Computed values

compound  space group  system  measured  theory  remark  result
TaRh  P4/nmm  Sn substituting for Ta, 1 in 16  -  DFT-r2SCAN  -  density of states within about 0.4 eV of the Fermi energy 0.817 states/eV per atom
TaW5  C2/m, no. 12  -  -  DFT-r2SCAN  -  unit-cell parameter a 10.09 Å; b 3.186 Å; c-axis length 6.374 Å; mass per unit volume 18.81 g/cc; mean NN distance 2.743 Å; β (conventional cell) 108.5 °
Sc5Co2Au  Fmmm  -  -  DFT-HSE06  -  density of states within about 0.4 eV of the Fermi energy 0.656 states/eV per atom
Mg3TaIr4  P4/mmm  Ni substituting for Ir, 1 in 16  -  DFT-r2SCAN  doubtful: it includes the strain energy of another functional's geometry  substitution energy 0.87 eV
GeHgTe4Tl2 (100)  I-42m, no. 121  d_slab = 12.5 Å  -  DFT-HSE06  -  mean NN distance 2.850 Å; film thickness (nucleus to nucleus) 11.40 Å; minimum atomic pair distance r_min 2.592 Å
Pd2Pt4SiY2  C2/m, no. 12  -  -  DFT-r2SCAN  -  mean nearest-neighbour (NN) separation for platinum 2.379 Å; mean nearest-neighbour (NN) separation for palladium 2.394 Å
cubic FeO3Sr  -  vanadium-for-Fe substitution, 1 in every 7 substituted  -  HSEsol  -  density of states within about 0.4 eV of the Fermi energy 0.067 states/eV per atom; spin polarisation near the Fermi level 99.82 %; net spin magnetisation per cell 25 Bohr magnetons; maximum site-projected spin moment 3.639 Bohr magnetons
Cd2Zn4S5Se  Cm  neutral Se-on-S antisite (site 4 of 5), 36-atom cell, from the pure elements  -  r²SCAN+D4+SOC  doubtful: it includes the strain energy of another functional's geometry  ΔEf 0.24 eV
Al2BaPt  Cmcm, no. 63  neutral Al on the Pt site (Al_Pt), 32-atom host supercell  -  optB88-vdW  -  density of states within about 0.4 eV of the Fermi energy 0.509 states/eV per atom
Mo3Ta2  I4/mmm, no. 139  neutral Mo vacancy (V_Mo) (8-fold site), molybdenum-rich, 25 atoms/cell  -  SOGGA  doubtful: it includes the strain energy of another functional's geometry  ΔEf 3.77 eV
Ag2S3Se  Cc, no. 9  -  -  DFT-r2SCAN  -  direction-averaged hole mass mh (harmonic mean) 1.118 m0
CNNbZr  Pmm2, no. 25  Se-for-N substitution (Se_N) (next to 4 Nb and 2 Zr), 1 in every 8 substituted  -  DFT-PBEsol  -  substitution energy 3.20 eV
L12 Ni3Sn  Pm-3m, no. 221  Zn-for-Sn substitution (Zn_Sn), 1 in every 8 substituted  -  DFT (LDA)  -  density of states within about 0.4 eV of the Fermi energy 1.047 states/eV per atom
As4BeCdSn2  C2, no. 5  -  -  DFT (LDA)  -  calculated band gap 0.00 eV
GaIn2N3  P-3m1, no. 164  -  -  DFT-PBEsol  -  atomic volume 11.5 Å^3/atom
Nb2S5Te3W2  Cm, no. 8  Cl-for-S substitution (Cl_S) (site 2 of 5), 1 in every 10 substituted  -  HSE06+D3(BJ)  doubtful: the cells may differ in a second way, such as a distortion that only some of them made, so their differences needn't come from the stated change  density of states within about 0.4 eV of the Fermi energy 0.226 states/eV per atom
Al3Cr  -  (0001)-oriented slab, ca. 9 Å thick  -  PBEsol+SOC  -  calculated band gap 0.00 eV
Al4Ge2La2Ni (100)  I4/mmm, no. 139  d_slab = 4.2 Å  -  DFT-HSE06  -  WF 3.72 eV
CsLa2O4Rb  P-6m2, no. 187  neutral Rb on the Cs site (Rb_Cs), 32-atom host supercell  -  DFT-r2SCAN  -  mean radial displacement of the defect's first coordination shell (positive outward) -0.036 Å; largest host-atom relaxation distance 0.038 Å
Co7Pt6 (10-11)  R-3m, no. 166  d_slab = 4.0 Å  -  DFT-r2SCAN  -  mean NN distance 2.431 Å; film thickness (nucleus to nucleus) 3.164 Å; minimum atomic pair distance r_min 2.307 Å
rock-salt NpTe (110)  -  d_slab = 10.8 Å  -  DFT-r2SCAN  -  WF 3.04 eV
Co3Fe (100)  I4/mmm, no. 139  d_slab = 7.0 Å  -  PET-OMat-S (machine-learned potential)  -  specific surface energy 2.59 J m-2
stannite-type Cu2HgS4Sn  -  -  optical gap 0.9 eV (at an unstated temperature)  DFT-HSE06  -  calculated largest gap near EF 0.848 eV; calculated electronic gap between occupied and empty levels 0.848 eV
N6Nb5Zr  P-6m2, no. 187  O-for-N substitution (O_N) (site 1 of 3), 1 in every 24 substituted  -  DFT-r2SCAN  -  unit-cell parameter a 2.996 Å; c-axis length 16.78 Å; average of the 6 shortest interatomic distances from the doping site 2.264 Å; ΔV_atom/V_atom 0.119 %